Simulation summary

When NiAgCu2 [P-3m1] is calculated with DFT-PBEsol, the elastic tensor component C12 is 135.9 GPa, the elastic tensor component C13 is 99.69 GPa, the elastic tensor component C33 is 267.3 GPa, the elastic tensor component C44 is 42.26 GPa, the ⟨ρλ⟩ (orientational average) is 8.074 10⁻¹⁶ Ω m² and the basal-plane ρλ is 7.200 10⁻¹⁶ Ω m². In the lab, Co (Fm-3m) shows a C12 of 160 GPa (298 K), a C44 of 92 GPa (298 K) and a Poisson's ratio of 0.337 (β (fcc), 298 K). In the lab, Co (cubic close-packed (fcc), nanocrystalline, Fm-3m) shows an ordered moment of 1.8 μB (film, 21.6 nm, for Co, 300 K, SQUID magnetometry). In the lab, Co (hcp, P63/mmc) shows a longitudinal speed of sound of 5798 m/s (polycrystal) and a transverse speed of sound of 3037 m/s (polycrystal). When Co [Fm-3m] is calculated with DFT-PBEsol, the elastic tensor component C12 is 191.1 GPa, the elastic tensor component C44 is 165.8 GPa, the largest local magnetic moment (spin contribution) is 1.731 Bohr magnetons, the polycrystalline Poisson's ratio ν (Hill average) is 0.287, the vL (polycrystal) is 6.508 km s⁻¹ and the speed of sound (shear waves, polycrystal) is 3.558 km s⁻¹. In the lab, Fe3Ga (Fm-3m) shows an ordered moment of 1.7 μB (for Fe). We ran DFT-PBE on L12 Fe3Ga [Pm-3m] and found that its elastic tensor component C12 is 158.0 GPa, its elastic tensor component C44 is 119.6 GPa, its largest local magnetic moment (spin contribution) is 2.377 Bohr magnetons and its polycrystalline Poisson's ratio ν (Hill average) is 0.344. Measurements on Pd3Fe (Pm-3m) find a C44 of 90 GPa (L12 ordered (Cu3Au type), 80 K). We ran DFT-PBE on L12 Pd3Fe and found that its elastic tensor component C12 is 139.7 GPa, its elastic tensor component C44 is 84.82 GPa, its polycrystalline Poisson's ratio ν (Hill average) is 0.336, its vL (polycrystal) is 4.800 km s⁻¹, its speed of sound (shear waves, polycrystal) is 2.383 km s⁻¹ and its Debye temperature derived from elastic moduli is 325.0 K. In the lab, Fe (Im-3m) shows a C12 of 141 GPa (α, single crystal), a C44 of 116 GPa (α, 298 K), an ordered moment of 2.2 μB (for Fe, polarized neutron diffraction), a Poisson's ratio of 0.3 (bcc), a longitudinal speed of sound of 5950 m/s (polycrystal, electrolytic) and a transverse speed of sound of 3.178 km/s (298 K, quasi-isotropic). We ran optB88-vdW on bcc iron [Im-3m] and found that its elastic tensor component C12 is 148.2 GPa, its elastic tensor component C44 is 102.7 GPa, its largest local magnetic moment (spin contribution) is 2.115 Bohr magnetons, its polycrystalline Poisson's ratio ν (Hill average) is 0.305, its vL (polycrystal) is 6.109 km s⁻¹ and its speed of sound (shear waves, polycrystal) is 3.237 km s⁻¹. Experiment gives FeAl (Pm-3m) an ordered moment of 0 μB (for Fe). We ran PW91 on FeAl [Pm-3m] and found that its elastic tensor component C12 is 136.7 GPa, its elastic tensor component C44 is 138.3 GPa, its largest local magnetic moment (spin contribution) is 0.733 Bohr magnetons, its ħω_p (directional average) is 5.711 eV, its ⟨ρλ⟩ (orientational average) is 6.119 10⁻¹⁶ Ω m² and its polycrystalline Poisson's ratio ν (Hill average) is 0.263. As measured, CrN (Fm-3m) has an ordered moment of 2.4 μB (for Cr, in the orthorhombic phase below the Néel point, by neutron diffraction). As measured, CrN (Fm-3m) has a Poisson's ratio of 0.22 (film). We ran RPBE on rock salt chromium nitride (remark: not the ground state) and found that its elastic tensor component C12 is 121.6 GPa, its elastic tensor component C44 is 108.6 GPa, its largest local magnetic moment (spin contribution) is 2.637 Bohr magnetons, its polycrystalline Poisson's ratio ν (Hill average) is 0.264, its vL (polycrystal) is 7.802 km s⁻¹ and its speed of sound (shear waves, polycrystal) is 4.419 km s⁻¹. When PdNi [P-6m2] is calculated with DFT-PBEsol, the elastic tensor component C12 is 161.6 GPa, the elastic tensor component C13 is 152.2 GPa, the elastic tensor component C33 is 323.4 GPa, the elastic tensor component C44 is 53.20 GPa, the largest local magnetic moment (spin contribution) is 0.807 Bohr magnetons and the ħω_p (directional average) is 6.027 eV. When full-Heusler Co2CrGa is calculated with DFT-PBEsol, the elastic tensor component C12 is 206.3 GPa, the elastic tensor component C44 is 152.9 GPa, the largest local magnetic moment (spin contribution) is 1.450 Bohr magnetons and the polycrystalline Poisson's ratio ν (Hill average) is 0.336. Measurements on MnAl (τ, P4/mmm) find an ordered moment of 1.94 μB (for Mn). We ran DFT (LDA) on L10 manganese aluminum and found that its elastic tensor component C12 is 57.28 GPa, its elastic tensor component C13 is 122.0 GPa, its elastic tensor component C33 is 167.2 GPa, its elastic tensor component C44 is 141.1 GPa and its largest local magnetic moment (spin contribution) is 2.410 Bohr magnetons. We ran DFT-PBEsol on Mn3Pd [Pm-3m] (remark: not the ground state) and found that its elastic tensor component C12 is 198.2 GPa, its elastic tensor component C44 is 220.8 GPa, its largest local magnetic moment (spin contribution) is 0.548 Bohr magnetons, its polycrystalline Poisson's ratio ν (Hill average) is 0.245, its vL (polycrystal) is 7.092 km s⁻¹ and its speed of sound (shear waves, polycrystal) is 4.123 km s⁻¹. When half-Heusler DyPtBi is calculated with DFT-r2SCAN, the elastic tensor component C12 is 51.82 GPa, the elastic tensor component C44 is 49.14 GPa, the largest local magnetic moment (spin contribution) is 4.856 Bohr magnetons, the polycrystalline Poisson's ratio ν (Hill average) is 0.260, the vL (polycrystal) is 3.286 km s⁻¹ and the speed of sound (shear waves, polycrystal) is 1.873 km s⁻¹. When Nb2RuCo [P4/mmm] is calculated with DFT-PBEsol (remark: not the ground state), the elastic tensor component C12 is 173.9 GPa, the elastic tensor component C13 is 214.5 GPa, the elastic tensor component C33 is 277.0 GPa, the elastic tensor component C44 is 54.51 GPa, the largest local magnetic moment (spin contribution) is 1.204 Bohr magnetons and the polycrystalline Poisson's ratio ν (Hill average) is 0.402. When PtMn (P4/mmm) is measured, the ordered moment is 4.3 μB (for Mn, atomically ordered). When PtMn [P4/mmm] is calculated with DFT-PBEsol (remark: not the ground state), the elastic tensor component C12 is 74.89 GPa, the elastic tensor component C13 is 165.1 GPa, the elastic tensor component C33 is 260.1 GPa, the elastic tensor component C44 is 113.1 GPa, the largest local magnetic moment (spin contribution) is 3.725 Bohr magnetons and the polycrystalline Poisson's ratio ν (Hill average) is 0.309. We ran DFT-PBEsol on Heusler TmAg2In and found that its elastic tensor component C12 is 70.05 GPa, its elastic tensor component C44 is 33.65 GPa, its largest local magnetic moment (spin contribution) is 1.370 Bohr magnetons, its polycrystalline Poisson's ratio ν (Hill average) is 0.377, its vL (polycrystal) is 3.199 km s⁻¹ and its speed of sound (shear waves, polycrystal) is 1.420 km s⁻¹. When CuSnO2 [I4mm] is calculated with PBE+D3(BJ), the elastic tensor component C12 is 108.5 GPa, the elastic tensor component C13 is 55.87 GPa, the elastic tensor component C33 is 111.8 GPa, the elastic tensor component C44 is 11.61 GPa, the polycrystalline Poisson's ratio ν (Hill average) is 0.382 and the vL (polycrystal) is 4.553 km s⁻¹. In experiments on Ti (P63/mmc), the Poisson's ratio is 0.35 (298 K), the longitudinal speed of sound is 6.16 km/s (polycrystal) and the transverse speed of sound is 3182 m/s, or 3.182 km/s (293 K). When body-centered cubic titanium is calculated with DFT-r2SCAN, the elastic tensor component C12 is 83.58 GPa, the elastic tensor component C44 is 6.49 GPa, the largest local magnetic moment (spin contribution) is 0.831 Bohr magnetons, the polycrystalline Poisson's ratio ν (Hill average) is 0.443, the vL (polycrystal) is 5.165 km s⁻¹ and the speed of sound (shear waves, polycrystal) is 1.659 km s⁻¹. Experiment gives Fe3Al (Fm-3m) a C12 of 131 GPa (sound velocities), a C44 of 124.8 GPa (DO3) and an ordered moment of 1.46 μB (D03, for Fe, Fe1 site). We ran DFT (LDA) on Fe3Al [Fm-3m] and found that its elastic tensor component C12 is 184.4 GPa, its elastic tensor component C44 is 166.9 GPa, its largest local magnetic moment (spin contribution) is 2.378 Bohr magnetons and its polycrystalline Poisson's ratio ν (Hill average) is 0.316. When Fe2CoZn [P4/mmm] (lattice parameters set to Fe2CoAl values) is calculated with DFT-PBE, the elastic tensor component C12 is 171.4 GPa, the elastic tensor component C13 is 135.2 GPa, the elastic tensor component C33 is 228.8 GPa, the elastic tensor component C44 is 110.9 GPa, the largest local magnetic moment (spin contribution) is 2.587 Bohr magnetons and the polycrystalline Poisson's ratio ν (Hill average) is 0.338. When Ni (Fm-3m) is measured, the C12 is 143.2 GPa (single crystal, 303 K, rectangular parallelepiped resonance), the C44 is 130.9 GPa (single crystal, 4 K, 10 MHz pulse-echo) and the ordered moment is 0.62 μB (for Ni, neutron scattering). We ran DFT-PBEsol on Ni (nickel) and found that its elastic tensor component C12 is 184.0 GPa, its elastic tensor component C44 is 149.4 GPa and its largest local magnetic moment (spin contribution) is 0.628 Bohr magnetons. In the lab, VMn2Al (Fm-3m) shows an ordered moment of 1.5 μB (L21, for Mn, 298 K, neutron powder diffraction). We ran DFT-r2SCAN on Heusler VMn2Al (remark: doubtful) and found that its elastic tensor component C12 is 73.44 GPa, its elastic tensor component C44 is 117.0 GPa, its largest local magnetic moment (spin contribution) is 3.289 Bohr magnetons, its polycrystalline Poisson's ratio ν (Hill average) is 0.192, its vL (polycrystal) is 6.186 km s⁻¹ and its speed of sound (shear waves, polycrystal) is 3.821 km s⁻¹. Experiment gives MnZn3 (α) an ordered moment of 2.5 μB (for Mn, neutron diffraction). We ran DFT-PBEsol on MnZn3 [Pm-3m] (remark: not the ground state) and found that its elastic tensor component C12 is 77.58 GPa, its elastic tensor component C44 is 80.84 GPa, its largest local magnetic moment (spin contribution) is 2.629 Bohr magnetons, its polycrystalline Poisson's ratio ν (Hill average) is 0.257, its vL (polycrystal) is 4.783 km s⁻¹ and its speed of sound (shear waves, polycrystal) is 2.736 km s⁻¹. When CoFe (Pm-3m) is measured, the ordered moment is 2.9 μB (for Fe, ordered alloy, neutron diffraction and magnetometer). When alpha′-CoFe is calculated with DFT-PBE, the elastic tensor component C12 is 154.4 GPa, the elastic tensor component C44 is 130.0 GPa, the largest local magnetic moment (spin contribution) is 2.771 Bohr magnetons, the polycrystalline Poisson's ratio ν (Hill average) is 0.292, the vL (polycrystal) is 6.149 km s⁻¹ and the speed of sound (shear waves, polycrystal) is 3.331 km s⁻¹. When IrMn [P4/mmm] is calculated with DFT-PBE (remark: not the ground state), the elastic tensor component C12 is 63.83 GPa, the elastic tensor component C13 is 178.7 GPa, the elastic tensor component C33 is 450.6 GPa, the elastic tensor component C44 is 219.0 GPa, the largest local magnetic moment (spin contribution) is 1.415 Bohr magnetons and the polycrystalline Poisson's ratio ν (Hill average) is 0.224.